First-principles data

Crystal & Symmetry & Case & Theory & Remark & Result & experimental value \\
\hline
Te2SeSO8 & #8 & uniaxially strained by -0.5% along [010] & r2SCAN & - & lattice constant a 13.03 Å; lattice constant b 6.627 Å; lattice constant c 4.441 Å; density 4.503 g/cm³; mean distance to the nearest neighbour 1.718 Å; shortest distance from O to its first shell of neighbours 1.513 Å & - \\
RuFe2AlC & #123 & parallel spins & PBEsol & - & lattice constant a 3.734 Å; lattice constant c 3.991 Å; density 7.514 g/cm³; mean distance to the nearest neighbour 2.047 Å & - \\
AlB2-type TiB2 & P6/mmm & - & v2-sregTM & - & density of states within about 0.2 eV of the Fermi level 0.134 states/eV per atom & - \\
Os2Co3Ge & P-3m1 & - & MACE-MPA-0 (machine-learned potential) & - & lowest optical phonon at the zone centre (negative if imaginary) -105.1 cm⁻¹ & - \\
FeNi5 & #123 & - & PET-OMat-S (machine-learned potential) & - & elastic constant C44 123.3 GPa; Poisson's ratio (Hill average) 0.292; longitudinal speed of sound in a polycrystal 5.840 km/s; transverse speed of sound in a polycrystal 3.163 km/s; elastic Debye temperature 473.9 K & - \\
MoNi7 & P-6m2 & +0.5% biaxial strain in the (0001) plane & PET-OMat-S (machine-learned potential) & - & volume 11 Å³/atom & - \\
Ta4SeS11 & #6 & +2% equibiaxial strain in (010) & rev-vdW-DF2 & - & volume 20 Å³/atom & - \\
RuCo3Al4 & #123 & - & HSE06 & - & density of states within about 0.2 eV of the Fermi level 0.172 states/eV per atom & - \\
ZnSnGeO5 & #15 & - & r2SCAN & doubtful & hole mass (harmonic mean over directions) 1.534 m_e & - \\
CsHgAs3O6 & #146 & - & MACE-MPA-0 (machine-learned potential) & - & volume 22 Å³/atom & - \\
Co4Ru5 & #139 & uniaxially strained by +2% along [110] & LDA & - & density of states within about 0.2 eV of the Fermi level 1.264 states/eV per atom & - \\
CaCePd2As2 & #51 & - & PBEsol & - & energy of formation -1.1 eV/atom & - \\
HfZrTaO6 & #63 & - & PBEsol & - & density of states within about 0.4 eV of the Fermi level 0.545 states/eV per atom; energy relative to the I4mm order 9.195 meV/atom & - \\
MgSn3O4 & #99 & - & rev-vdW-DF2 & - & volume 18 Å³/atom & - \\
Li2SrNb2O7 & I4/mmm & +0.5% biaxial strain in the (001) plane & HSE06 & - & lattice constant a 3.957 Å; lattice constant c 18.03 Å; density 4.697 g/cm³; mean distance to the nearest neighbour 2.025 Å; shortest distance from Li to its first shell of neighbours 2.060 Å; longest distance from Li to its first shell of neighbours 2.060 Å & unstrained Li2SrNb2O7 (I4/mmm): a = 3.958, c = 18.011 Å (diffraction) \\
Mg6SnSiNF & #216 & - & r²SCAN+SOC & - & volume 16 Å³/atom & - \\
Lu2Sc6SbAs7 & Imm2 & -2% uniaxial strain along [010] & r2SCAN & - & longest distance from Sb to its first shell of neighbours 2.916 Å; mean transverse strain 0.311 % & - \\
FePt4PdAs & P4/mmm & - & PBEsol & - & calculated band gap 0.0 eV & - \\
La2PdMgSb2O2 & #115 & - & r2SCAN & - & density of states within about 0.2 eV of the Fermi level 0.299 states/eV per atom & - \\
CoPt6Sn & #123 & - & r2SCAN & - & energy of formation -0.2 eV/atom & - \\
TaRu3 & Pm-3m & - & PBEsol+SOC & - & density of states within about 0.2 eV of the Fermi level 1.100 states/eV per atom; mean Fermi velocity 4.785 10⁵ m/s; shear modulus (Hill average) 146.2 GPa; Young's modulus (Hill average) 378.2 GPa; elastic constant C11 436.7 GPa; elastic constant C12 238.8 GPa & - \\
TiReSe4 & #10 & at the lattice parameters of TiMnSe4 & r²SCAN+rVV10 & - & density of states within about 0.2 eV of the Fermi level 0.665 states/eV per atom & - \\
Sc5SiTe4 & #87 & - & r2SCAN & - & energy of formation -1.3 eV/atom & - \\
ScSbIn2O6 & #146 & - & r2SCAN & - & volume 13 Å³/atom & - \\
PbZn5S4Te2 & #146 & - & HSE06 & - & calculated smallest direct gap 2.985 eV; median energy of the optical transitions 6.040 eV & - \\
Pt7Ni2 & #162 & spin-polarized, FM & PBEsol & - & energy of formation 0.0 eV/atom & - \\
Sr2PdLiAs2 & #51 & - & SCAN+rVV10 & - & density of states within about 0.4 eV of the Fermi level 0.285 states/eV per atom & - \\
Lu3NiGa2Al3 & #189 & - & SCAN & - & density of states within about 0.2 eV of the Fermi level 0.253 states/eV per atom & - \\
Ti2WAl2 & #12 & -1.2% equibiaxial strain in (001) & rSCAN & - & calculated band gap 0.0 eV & - \\
RbTl3I4 & Cmmm & - & AM05 & - & lowest optical phonon at the zone centre (negative if imaginary) 16.97 cm⁻¹ & - \\
In4Ga3P5As2 & #160 & - & optPBE-vdW & doubtful: it includes the strain energy of another functional's geometry & energy of formation 0.0 eV/atom & - \\
Ni3PdPt4Ga4 & #8 & - & r2SCAN & - & mean distance from the Ga site to its 9 nearest neighbours 2.615 Å & - \\